Calculated properties

Task: estimate the r²SCAN result for orthorhombic LiLaTi2O6 [Pmmm, No. 47].
Answer: mass per unit volume 4.77 g/cm³, E_hull (compound itself excluded from the hull) 47 meV per atom and atomization energy per atom 6.51 eV per atom

Q: What does r2SCAN+U+rVV10 give for monoclinic Ti2VO6 [C2/m, No. 12]?
A: The highest magnetic moment on any atom is 0.78 μB, the magnetisation μ_0M is 0.00 T and the energetic preference for ferromagnetism over the lowest-lying alternative ordering is -1 meV per magnetic atom.

Q: What does r2SCAN+rVV10 give for rhombohedral Sc5U3S8 [R-3m, No. 166]?
A: The average voltage vs. Li down to 0.05 V is 0.26 V, the specific capacity Q for Li at potentials ≥ 0.05 V is 359 mAh/g and the volumetric change when discharged against lithium to a 0.05 V cut-off is 80 %.

Q: What does r²SCAN give for tetragonal BaThTa2O8 [I-4, No. 82]?
A: The formation energy per atom is -3.40 eV per atom.

As measured, Nb2CS2 (P-3m1) has a volume of 15.82 Å³/atom (diffraction).
Task: estimate the r2SCAN+rVV10 result for 1T-Nb2CS2 [P-3m1, No. 164].
Answer: mean atomic volume 16.7 Å³/atom

Q: What does r2SCAN+rVV10 give for monoclinic TlMnO(OH)3 [C2, No. 5]?
A: The mass per unit volume is 5.93 g/cm³, the E_hull (compound itself excluded from the hull) is 41 meV per atom and the atomization energy per atom is 4.01 eV per atom.

Experiment gives P2O4 (phase not stated) a density of 2.54 g/cm³ (molecular formula P4O8).
Q: What does GGA-PBE give for rhombohedral PO2 [R3m, No. 160]?
A: The mass per unit volume is 1.84 g/cm³, the E_hull (compound itself excluded from the hull) is 26 meV per atom and the atomization energy per atom is 5.02 eV per atom.

Task: estimate the r²SCAN result for trigonal BaAl2Ge2 [P-3m1, No. 164].
Answer: formation energy per atom -0.48 eV per atom

Task: estimate the r²SCAN result for tetragonal Tl4BaSI4 [I4/mmm, No. 139].
Answer: mass per unit volume 6.04 g/cm³, E_hull (compound itself excluded from the hull) 48 meV per atom and atomization energy per atom 2.88 eV per atom

Task: estimate the GGA-PBE result for RbMnVO4 [P63].
Answer: formation energy per atom -2.13 eV per atom

Task: estimate the r2SCAN+rVV10 result for orthorhombic Cs2CuGaCl6 [Imm2, No. 44].
Answer: formation energy per atom -1.67 eV per atom

Task: estimate the r2SCAN+rVV10 result for monoclinic Mg3Cd3Mn2Te8 [P21/m, No. 11].
Answer: mass per unit volume 4.76 g/cm³, E_hull (compound itself excluded from the hull) 31 meV per atom and atomization energy per atom 2.96 eV per atom

Task: estimate the r2SCAN+U result for monoclinic Ni7Ti2O11 [C2/m, No. 12].
Answer: computed band gap 2.77 eV

Task: estimate the HSE result for monoclinic CsN5 [Cm, No. 8].
Answer: net magnetization 0.00 μB/atom

Q: What does a learned potential, which relaxed it where DFT didn't give for BaAlF5 [Cmcm]?
A: The V (MLIP-relaxed) is 14.41 Å³/atom, the ΔE_f (MLIP-only relaxation) is -4.081 eV per atom and the energy above hull (E_hull) from relaxation with only a machine learning interatomic potential is 26 meV per atom.

Task: estimate the GGA-PBE result for cubic BaNdV2O6 [Fm-3m, No. 225] (NSP calculation).
Answer: K_0 187 GPa